{"formula": "Mo31O45(TeO3)", "sg": "R3", "xc": "r2SCAN+U", "computed band gap [eV]": 1.2}
{"formula": "trigonal Ti5PtBa6O18", "sg": "P3m1", "xc": "r2SCAN+rVV10", "computed band gap [eV]": 2.3}
{"formula": "ScP3O9", "sg": "Cc", "xc": "DD-r2SCANH", "computed band gap [eV]": 10.1}
{"formula": "GaGeTe", "sg": "R-3m", "xc": "G0W0 with spin-orbit coupling", "computed band gap [eV]": 1.1}
{"formula": "hexagonal Pb6SiO8", "sg": "P63mc", "xc": "DFT-HSE06", "computed band gap [eV]": 3.3}
{"formula": "orthorhombic Be2MgTe3", "sg": "Cmc21", "xc": "DFT-HSE06", "computed band gap [eV]": 3.2}
{"formula": "monoclinic Bi2Ba2O5", "sg": "P21/c", "xc": "DFT-HSE06", "computed band gap [eV]": 3.1}
{"formula": "monoclinic Ga7Mg8BiAg16F56", "sg": "C2/m", "xc": "DFT-HSE06", "computed band gap [eV]": 3.9}
{"formula": "GeSiTe3", "sg": "P21/c", "xc": "DFT-HSE06", "computed band gap [eV]": 1.7}
{"formula": "orthorhombic Ni2Sc7Te2", "sg": "Imm2", "xc": "DFT-r2SCAN", "computed band gap [eV]": 0.0}
{"formula": "PtC8S4F12", "sg": "P21/c", "xc": "DFT-HSE06", "computed band gap [eV]": 1.5}
{"formula": "monoclinic Nb12Ga3AsO36", "sg": "Cm", "xc": "r2SCANh", "computed band gap [eV]": 3.4}
{"formula": "hexagonal BiSc2Te", "sg": "P63/mmc", "case": "ISPIN = 1", "xc": "r2SCAN+rVV10", "computed band gap [eV]": 0.0}
{"formula": "monoclinic CuBaS3", "sg": "P21/c", "xc": "DFT-HSE06", "computed band gap [eV]": 1.5}
{"formula": "orthorhombic cesium tetrabromomercurate(II)", "sg": "Pnma", "xc": "DFT-HSE06", "computed band gap [eV]": 3.6}
{"formula": "scheelite-type ScVO4", "sg": "I41/a", "xc": "an optimally tuned hybrid", "computed band gap [eV]": 4.2, "experimental value": "ScVO4 (I41/amd): optical gap 3.49 eV (77 K, lowest band of the luminescence excitation spectrum)"}